Computed values

- monoclinic Zn2CdO3 (Cm, monoclinic): DFT-PBE formation enthalpy -1.25 eV atom⁻¹
- hexagonal Bi3La5 (P6_3/mcm, hexagonal), Sn_Bi defect, 16.7% Sn substitution: PBE+D3(BJ) DOS near EF (about ±0.4 eV) 0.963 states/eV per atom
- rhombohedral NiO (R-3m, rhombohedral): PBE0 calculated widest DOS gap near the Fermi level EF 5.267 eV, calculated highest occupied to lowest unoccupied eigenvalue gap 5.267 eV, largest on-site spin moment 1.645 Bohr magnetons [experiment: band gap = 4.0 eV (powder, O K-edge x-ray emission and absorption), ordered moment = 2 μB (rhombohedral, for Ni, neutron diffraction)]
- Cr3Si-type AlMo3: PET-OMat-S (machine-learned potential) bulk modulus K 211 GPa
- cubic ZrN, (001) slab, 4.6 Å thick film: DFT-PBEsol work function 2.62 eV [experiment: ZrN (Fm-3m): work function = 3.9 eV]
- Tl2ZnI4 (P21): PW91 (remark: doubtful: it includes the strain energy of another functional's geometry) formation enthalpy -0.78 eV atom⁻¹
- monoclinic InS (C2/m, monoclinic), ultrathin sheet, 3-layer: PBE+D3(BJ) E_vac − E_CBM 3.96 eV
- tetradymite-type Sb2SeTe2 (R-3m, rhombohedral), ultrathin sheet, 2-layer: DFT (LDA) E_vac − E_CBM 4.63 eV
- YBiI6 (R3), sheet, 2 layers: PBE+D3(BJ) average distance from each atom to its closest neighbor 3.033 Å, geometric thickness (center to center of the outermost atoms) 10.45 Å, mean interlayer distance 6.898 Å
- monoclinic PbGe5 (P2_1, monoclinic): RPBE formation enthalpy 0.20 eV atom⁻¹
- cubic ZrP (Fm-3m, cubic), neutral v_P defect, 32 atoms per supercell: DFT-r2SCAN average outward breathing displacement of the defect's nearest neighbours 0.133 Å, max. displacement of host atoms 0.133 Å
- Pb3Br4Cl2, sheet: DFT-PBE ionization potential 7.08 eV
- K2NiF4-type PbBa2O4, (001) slab, 13.3 Å thick film: DFT (LDA) ionization potential 3.85 eV
- monoclinic In2Cu3ScO6 (C2/m, monoclinic): r2SCAN+rVV10 electron effective mass m* 0.62 m₀
- rhombohedral ordered CdSe0.5Te0.5 (R3m, rhombohedral), P_Te defect, 14.3% P substitution: DFT-PBEsol calculated highest occupied to lowest unoccupied eigenvalue gap 0.000 eV
- Ga2Al2P3As (Amm2), Cd substituting for Al (next to 4 P), 12.5% Cd: DFT-PBE lattice constant a 3.926 Å, b 7.918 Å, unit-cell parameter c 11.22 Å, mean dopant-site bond length (CN = 4) 2.559 Å, relative change in volume per atom 1.319 %
- orthorhombic ReMo3S8 (Pmm2, orthorhombic), neutral Mo_i defect, 24 atoms per supercell: GFN1-xTB (tight binding) (remark: doubtful: the cells may differ in a second way, such as a distortion that only some of them made, so their differences needn't come from the stated change) DOS near EF (about ±0.4 eV) 0.534 states/eV per atom
- monoclinic NiPdGe2 (P2_1/m, monoclinic), (010) slab, 3.5 Å thick film: DFT-PBE (remark: doubtful) DOS near EF (about ±0.2 eV) 0.692 states/eV per atom
- rhombohedral ordered Cd0.5Hg0.5S0.5Se0.5 (R3m, rhombohedral), (11-20) slab, 4.3 Å thick film: DFT-PBE average distance from each atom to its closest neighbor 2.528 Å, vertical distance between the film's topmost and bottommost nuclei 2.761 Å, shortest nearest-neighbor distance 2.486 Å
- cubic K2PtBr6 (Fm-3m), (111) surface, 17.3 Å film: HSE06@PBE calculated bandgap energy 2.23 eV
- Cu, (111) slab, 12.6 Å thick film: PBEsol+D3 calculated bandgap energy 0.00 eV [experiment: bulk Cu (Fm-3m): band gap = 0 eV (a metal, no gap)]
- orthorhombic ordered Mg0.25Zn0.75F2 (Immm, orthorhombic), neutral v_Zn defect (site 1 of 2), relative to the pure elements, supercell of 36 atoms: SevenNet-0 (machine-learned potential) defect formation enthalpy ΔHf 7.31 eV
- orthorhombic ordered In0.4Ga0.4Al0.2P (Imm2, orthorhombic), (010) slab, 6.0 Å thick film: DFT (LDA) E_vac − E_CBM 5.21 eV
- orthorhombic NbTaHfC3 (Imm2, orthorhombic), (010) slab, 6.7 Å thick film: DFT-PBEsol work function 3.39 eV
- Zn4ZrP2As2 (P4/mmm), neutral P-on-Zn antisite, 36-atom cell, from the pure elements: DFT-PBE (remark: doubtful: it includes the strain energy of another functional's geometry) defect formation enthalpy ΔHf 1.00 eV
- MoAs (P63/mmc), (11-20) surface, 5.0 Å film: DFT-PBEsol DOS near EF (about ±0.2 eV) 0.960 states/eV per atom
- spinel Al2ZnS4: MACE-MPA-0 (machine-learned potential) formation enthalpy -1.03 eV atom⁻¹
- 10H-PbI2 (P3m1), sheet, 1 layer: rev-vdW-DF2 ionization potential 6.51 eV
- monoclinic AlMo2Li3O6 (C2/m, monoclinic), (100) slab, 4.5 Å thick film: DFT (LDA) work function 4.23 eV
- TiO2-II (Pbcn, orthorhombic), (001) slab, 9.8 Å thick film: WC (remark: doubtful: it includes the strain energy of another functional's geometry) surface formation energy 1.15 J m-2 [experiment: TiO2 (rutile, P42/mnm): mean surface energy = 2.2 J/m² (calorimetry)]
- ordoñezite (ZnSb2O6), (001) slab, 4.7 Å thick film: PBE+D3(BJ) calculated bandgap energy 0.99 eV [experiment: bulk ZnSb2O6 (P42/mnm): band gap = 3.35 eV (powder, UV-vis diffuse reflectance)]
- MoAl5 (P6322), (10-10) surface, 8.5 Å film: r2SCAN+rVV10 DOS near EF (about ±0.2 eV) 0.486 states/eV per atom